Computed values

Within r2SCAN, the (111) surface plane of Hf8Cr8CdAg7S32 (Fmm2, No. 42) is found to have a surface energy of 0.72 J/m2.
Within r2SCAN, the (100) surface of Ga2TeSe2 (I41md) is found to have a surface energy of 0.49 J/m2.
GaPdMgLi (F-43m, No. 216) was studied in r2SCAN+rVV10, where its formation energy equals -0.39 eV/atom.
AlZr2N (P6_3/mmc, No. 194) was studied in r2SCAN, where its volume equals 16.4 Å³/atom.
The (12-32) surface of InB3O6 (R3) was studied in r2SCAN, where its surface energy equals 0.74 J/m2.
ScCoGa4 (Cmcm) was studied in r2SCAN, where its density equals 6.76 g/cm³, its energy above competing phases equals 56 meV/atom, its cohesive energy equals 3.76 eV/atom and its states at Fermi level equals 0.33 per eV per atom.
Within HSE06, tetragonal InTlSe2 is found to have a volume of 28.9 Å³/atom. Experiment gives InTlSe2 (I4/mcm) a volume of 27.90 Å³/atom (diffraction).
Within r2SCAN, the (111) surface plane of L12 PbPt3 is found to have a work function of 4.77 eV.
A dilute Ni impurity in Hf5ScN4 (C2/m, No. 12) was studied in r2SCAN, where its heat of solution of Ni equals 1.50 eV, its heat of solution of Ni at saturation equals 2.70 eV and its change of volume by one atom of Ni equals 12.1 Å³.
The (210) surface plane of MnHfSi (Pnma, No. 62) was studied in r2SCAN, where its work function equals 4.43 eV.
Within the study of adsorption in HSE06+D4 (starting from r2SCAN+rVV10's structures), the (110) surface plane of chalcopyrite-type ZnGeP2 is found to have an adsorption energy of H by HSE06+D4 of -0.33 eV.
Within r2SCAN, the (103) surface plane of Pt2Pd3 (I4/mmm, No. 139) is found to have a surface energy of 1.74 J/m2.
Within HSE06, WBi6O12 (R-3, No. 148) is found to have a calculated band gap of 3.40 eV.
Within DD-RSH-CAM, as a correction to r2SCAN+rVV10, the (210) surface plane of SnGa2MgN4 (Pc, No. 7) is found to have an ionisation energy by DD-RSH-CAM of 6.39 eV and an electron affinity by DD-RSH-CAM of 3.38 eV.
HgGeB4C16N16 (P-3m1, No. 164) was studied in HSE06+D3, where its calculated band gap equals 5.17 eV.
Within G0W0@r2SCAN, DyPr3O6 (R-3, No. 148) (remark: 4f levels left out) is found to have a least direct gap by G0W0 from r2SCAN of 5.82 eV and an excess of the least direct gap over the band gap by G0W0 from r2SCAN of 0.03 eV.